Simulation summary

| Compound | Space group | System | lab value | Functional | Remark | Result |
|---|---|---|---|---|---|---|
| ScZn12 | C2/m | neutral H interstitial, 26-atom cell, Zn-rich | - | r2SCAN | doubtful: it includes the strain energy of another functional's geometry | energy of formation 0.69 eV |
| zinc lead tin phosphide Zn$_{3}$PbSn$_{2}$P$_{6}$ | P-4m2 | - | - | PBE | - | volume 23.7 Å^3/atom |
| ordered Mg$_{0.25}$Zn$_{0.75}$O | Pm-3m | - | Mg0.25Zn0.75O (alloy, P63mc): band gap 3.83 eV (film, optical absorption) | PBEsol | - | calculated largest gap near E$_{F}$ 1.096 eV; calculated occupied-unoccupied gap 1.096 eV |
| magnesium scandium selenide | I4$_{1}$/amd | sulfur-for-selenium substitution, 1 in 16 | undoped MgSc2Se4 (Fd-3m): band gap 2.3 eV (powder, optical absorption) | PBE | - | calculated largest gap near E$_{F}$ 1.067 eV; calculated occupied-unoccupied gap 1.067 eV |
| intermetallic CoCu$_{3}$ | Cmcm | - | - | MEAM (force field) | - | volume 11.8 Å^3/atom |
| lanthanum ferrite | R-3c | cadmium-for-lanthanum substitution, 12.5% Cd | - | PBE | - | electronic density of states near the Fermi level (within about 0.4 eV) 0.482 states/eV per atom; spin polarisation of the electronic states near the Fermi level -60.44 %; net spin magnetisation per cell 24.68 μB; largest local magnetic moment (spin contribution) 2.978 μB |
| zinc-blende Si$_{0.5}$Ge$_{0.5}$ (110) | - | 5.9 Å film, hydrogen-capped | - | GLLB-SC | - | calculated direct band gap 2.331 eV |
| platinum disulfide | P-3m1 | ultrathin sheet, 4 layers | - | LDA | doubtful: the gap is so narrow that the bands may be inverted | CBM effective mass 0.37 m_0 |
| face-centered cubic ruthenium (111) | - | 15.2 Å film | - | optB88-vdW | - | electronic density of states near the Fermi level (within about 0.2 eV) 1.226 states/eV per atom |
| TaNbCN (11-20) | R3m | 9.4 Å film | - | PBEsol | - | work function 3.96 eV |
| cadmium indium aluminum oxide CdInAlO$_{4}$ | R3m | - | - | PBE | - | second-order elastic constant C$_{33}$ 267.2 GPa; second-order elastic constant C$_{44}$ 28.41 GPa; Poisson's ratio (Voigt–Reuss–Hill average) 0.374; longitudinal acoustic velocity (polycrystalline average) 5.817 km/s; isotropic aggregate V$_{S}$ 2.611 km/s; elastic-constant Debye temperature T$_{D}$ 375.7 K |
| bismuth antimonide (11-20) | R3m | 9.0 Å film | - | LAK | - | E$_{vac}$ − E$_{VBM}$ 4.41 eV |